Calculated properties

## orthorhombic C3 Nb1 Ta2 (Immm)
LDA results
electronic density of states near the Fermi level (within about 0.2 eV): 0.316 states/eV per atom

## trigonal Al2 Cd1 Hf1 O6 (P-3m1), substitutional copper impurity at the cadmium site, site fraction 1/4
PBE results
cell parameter a: 3.383 Å
c-axis lattice parameter: 11.39 Å
average bond length at the dopant site (6 nearest neighbors): 2.188 Å
relative change in mean atomic volume: -1.802 %

## monoclinic S1 Se5 Sn2 V1 (Cm), sheet, 1L
PBE+D3(BJ) results
calculated band gap: 0.00 eV

## monoclinic Mo1 Se4 W1 (C2/m), sheet, 1L
LDA results
remark: doubtful: it includes the strain energy of another functional's geometry
heat of formation: -0.55 eV per atom

## Cr2MoS6 (C2/m), sheet, 2 layers
r2SCAN results
remark: doubtful
vacuum work function: 5.93 eV

## tetragonal Hf1 O6 Ru1 Sr2(1 0 0) surface (I4/m), 5.6 Å slab
PBEsol results
valence band maximum below the vacuum level: 4.03 eV

## C15 HfMo2
PBEsol results
cell parameter a: 7.489 Å
measured: a = 7.545 Å (diffraction)

## MgHg3ZnTe5 (Imm2)
optB88-vdW results
remark: doubtful: it includes the strain energy of another functional's geometry
heat of formation: -0.33 eV per atom

## rhombohedral Ag1 Cl2 Li1(11-20) surface (R-3m), 5.6 Å slab
PBEsol results
surface energy: 0.33 J m⁻²

## Mo2 S2 Se1 Te1, sheet
PBE results
remark: doubtful
E_vac − E_CBM: 3.49 eV

## monoclinic Ge1 N4 Si2 (P2_1/m)
MS2 results
remark: doubtful: it includes the strain energy of another functional's geometry
heat of formation: -0.79 eV per atom

## trigonal Al1 As1 Ga1 N1(11-20) surface (P3m1), 7.1 Å slab
PBEsol results
calculated smallest direct gap: 0.513 eV

## trigonal Al2 In1 N2 P1 (P3m1), substitutional carbon impurity at the nitrogen site (next to 3 Al and 1 In), 12.5% C substitution
PBEsol results
electronic density of states near the Fermi level (within about 0.4 eV): 0.090 states/eV per atom

## Al2 S1 Se1, substitutional antimony impurity at the selenium site in a sheet, site fraction 1/9
PBE results
remark: doubtful
vacuum work function: 5.33 eV

## monoclinic Bi1 Ge1 Te2(1 1 0) surface (P2/m), 9.2 Å slab
PBEsol results
mean nearest-neighbour distance: 2.888 Å
geometric slab thickness excluding atomic radii: 6.191 Å
closest atom–atom distance: 2.780 Å

## delta1-molybdenum mononitride(11-20) surface, 8.6 Å slab
PET-OMat-S (machine-learned potential) results
surface energy: 1.71 J m⁻²

## monoclinic Bi4 P4 S5 Te1 (P2/m)
r2SCAN results
electronic density of states near the Fermi level (within about 0.4 eV): 0.317 states/eV per atom

## tetragonal C2 Ca1 Hf1 Ni2 (P-4m2), neutral hafnium vacancy, 24-atom supercell, referenced to the pure elements
LDA results
ΔE_f: 5.99 eV

## trigonal As1 In3 P2(11-20) surface (P3m1), 4.2 Å slab
r2SCAN results
valence band maximum below the vacuum level: 5.51 eV

## rhombohedral Li2 Na2 Se1 Te1 (R3m), neutral sodium vacancy (next to 6 Li, 3 Se and 1 Te), 24-atom supercell, referenced to the pure elements
SevenNet-l3i5 (machine-learned potential) results
ΔE_f: 1.61 eV

## FePd (R-3m)
PBEsol results
electronic density of states near the Fermi level (within about 0.2 eV): 0.851 states/eV per atom
Fermi velocity averaged over the Fermi surface: 3.923 10⁵ m/s
spin polarization near the Fermi level: -66.84 %
maximum local spin moment: 2.924 Bohr magnetons
measured: FePd (P4/mmm): ordered moment = 2.9 μB (for Fe, neutron diffraction)

## orthorhombic Ge1 Pd1 Pt1 Si1 (Pmn2_1)
PBEsol results
heat of formation: -0.61 eV per atom

## strontium fluoride (SrF2), (110) film, thickness ≈ 8 Å, Ba substituted for the outermost Sr
HSE06@PBE results
valence band maximum below the vacuum level: 7.86 eV

## trigonal Al3 As2 P1 (P3m1)
PBE results
volume: 22.7 Å³ per atom